Crystal & Space group & Case & Functional & Volume per atom [Å3/atom] & experimental value \\
\hline
LiNbO3-type O$_{3}$TiZn & R3c, No. 161 & under biaxial strain of +3% in the (0001) plane & r2SCAN & 10.6 & - \\
InSb & - & +2.4% axial strain in the [110] direction & PBEsol & 34.6 & unstrained InSb (F-43m): volume 33.85 Å³/atom (diffraction) \\
As$_{2}$BiCsZn$_{4}$ & P4/mmm, No. 123 & +1% axial strain in the [001] direction & PET-OMat-S (machine-learned potential) & 26.5 & - \\
Al$_{4}$As$_{6}$GaIn & P3m1, No. 156 & - & r2SCAN & 23.7 & - \\
KLa$_{2}$NbO$_{6}$ & C2/m, No. 12 & - & PET-MAD-S 1.6 (machine-learned potential) & 15.7 & - \\
Mg$_{3}$Nb$_{2}$O$_{8}$ & C2/m, No. 12 & - & LDA & 11.5 & - \\
wurtzite GaN & P63mc & +2% biaxial strain in the (10-10) plane & GFN1-xTB (tight binding) & 13.3 & unstrained GaN (P63mc): volume 11.52 Å³/atom (diffraction) \\
TiMoGe & P4/nmm & - & mBEEF & 15.1 & - \\
CaF2 & Fm-3m & +1.5% uniaxial strain along [110] & PBEsol & 13.3 & unstrained CaF2 (Fm-3m): volume 13.50 Å³/atom (100 K, diffraction) \\
CaCuAl & P-62m & - & PBEsol & 19.3 & - \\
CsH2I & Pmmn & +0.8% biaxial strain in the (001) plane & PET-OMAD-S (machine-learned potential) & 29.7 & - \\
Mg4ZnO5 & C2/m & - & SG4 & 9.4 & - \\
ordered Na$_{0.5}$K$_{0.5}$Br & Fm$\bar{3}$m, No. 225 & - & LAK & 28.3 & - \\
N$_{4}$RuSr$_{4}$ & C2/c, No. 15 & - & HSE06 & 18.3 & - \\
CsIrSe$_{2}$ & P6$_{3}$/mmc, No. 194 & - & PBEsol & 24.5 & - \\
Cd3ZnS3Te & Pm & +1% biaxial strain in the (010) plane & r2SCAN & 26.3 & - \\
BaMnPF & P4/nmm & - & WC & 18.3 & volume 20.75 Å³/atom (293 K, diffraction) \\
PdSi$_{2}$Zr$_{2}$ & Immm, No. 71 & - & LDA & 16.3 & - \\
Ir$_{3}$Se$_{8}$ & R$\bar{3}$, No. 148 & - & PET-OMAD-S (machine-learned potential) & 19.1 & - \\
AgCl$_{6}$Cs$_{2}$Ir & P$\bar{3}$m1, No. 164 & - & r2SCAN & 29.9 & - \\
ordered Cs$_{0.5}$Rb$_{0.5}$YSe$_{2}$ & P$\bar{6}$m2, No. 187 & - & vdW-DF3-opt1 & 30.4 & - \\
HgNiPt$_{4}$ & P4/mmm, No. 123 & - & SevenNet-0 (machine-learned potential) & 15.8 & - \\
Cr$_{3}$Ta$_{4}$ & P6/mmm, No. 191 & - & HSE06 & 15.2 & - \\
AgO$_{3}$Ru & Pmmm, No. 47 & - & r2SCAN & 12.0 & - \\